Simulation summary

Ta3N5 in Cmcm
functional: revPBE
remark: without LO-TO splitting
maximum zone-center phonon frequency (no LO-TO splitting): 855 cm^-1
measured: Ta3N5 (orthorhombic Ta3N5, Cmcm): highest zone-centre phonon = 910 cm⁻¹ (film, 300 K, Raman spectroscopy)

chalcopyrite zinc silicon arsenide
functional: B3LYP
theoretical direct band gap: 1.85 eV
measured: smallest direct gap = 2.13 eV (chalcopyrite, 298 K)

cubic Laves phase LuFe2
functional: BLYP
V/N: 15.8 A^3/atom

Al2 Fe3 O12 Si3 in Ia-3d, no. 230
functional: r2SCANh
V/N: 9.5 A^3/atom
measured: volume = 9.57 Å³/atom (293 K, diffraction)